DFT results

Calculations on Ga4 Se3 Te1 (P3m1, No. 156) with PBE+D3(BJ) yield a cell parameter a of 3.853 Å, a c-axis length of 16.11 Å, a ρ_calc of 5.157 g/cm^3, an average nearest-neighbor distance of 2.486 Å, a min. Se–1NN distance of 2.498 Å and a longest Se bond length in the first coordination shell of 2.501 Å.
With GGA-PBEsol, we obtain for Mo6 Nd1 Te8 (R-3, No. 148) a magnetization M of 0.23 μB per atom.
With GGA-PBE, we obtain for Gd2 P1 Se1 (R-3m, No. 166) (remark: doubtful) a density of states within about 0.2 eV of the Fermi energy of 0.527 states/eV per atom.
Calculations on Ru with r2SCAN+rVV10 yield a mean atomic volume of 13.4 Å3/atom. Experiment gives Ru (P63/mmc) a volume of 13.55 Å³/atom (diffraction).
Calculations on Ga1 In3 Se2 Te2 (P3m1, No. 156) with PET-OMAD-S+D3(BJ) (machine-learned potential) yield a mean atomic volume of 28.7 Å3/atom.
Calculations on Ga2 In1 P3 (Cm, No. 8) (uniaxial strain ∥ [100]: +2.25%, transverse dimensions constant) with GGA-PBE yield a directional harmonic mean hole mass ⟨1/m_h*⟩⁻¹ of 0.229 mₑ.
Calculations on Cd1 Mg1 Te2 (P-4m2, No. 115) with GGA-PBEsol yield a mean atomic volume of 33.8 Å3/atom.
Calculations on O6 Sr2 Ti1 Zr1 (I4/m, No. 87) with GGA-PBEsol yield a mean atomic volume of 12.8 Å3/atom.
With GGA-PBE, we obtain for Al1 O6 Y3 (R3, No. 146) (uniaxial strain ∥ [11-20]: -3.6%) an electron effective mass m* of 0.57 mₑ.
With vdW-DF2, we obtain for Hf2 O6 Pb1 Sr1 (I-42m, No. 121) a theoretical min. direct gap of 3.621 eV.
With GGA-PBEsol, we obtain for Pd1 Te2 (Pa-3, No. 205) a mean atomic volume of 23.9 Å3/atom. Measurements on Pd1 Te2 (P-3m1) find a volume of 23.90 Å³/atom (113 K, diffraction).
With SevenNet-0 (machine-learned potential), we obtain for Hf1 O6 Sr2 Ti1 (I4/m, No. 87) an enthalpy of formation of -3.30 eV atom⁻¹.
With GGA-PBEsol, we obtain for C2 Cs1 Lu1 O6 (C2/c, No. 15) (uniaxial strain ∥ [100]: +2%) a theoretical min. direct gap of 4.569 eV.
Calculations on a sheet of HgGaSSe with r2SCAN meta-GGA yield a density of states within about 0.2 eV of the Fermi energy of 0.356 states/eV per atom.
With GGA-PBE, we obtain for Bi2 Ca1 O6 Sn1 (R-3, No. 148) (-1.5% (0001) biaxial strain) a strain-induced change in total energy of 4.552 meV atom⁻¹ and a mean in-plane normal stress in the tension-positive convention of -3.042 GPa.
With MACE-MPA-0+D3(BJ) (machine-learned potential), we obtain for Li2 Nb1 O6 Ta1 (Pmm2, No. 25) a mean atomic volume of 12.7 Å3/atom.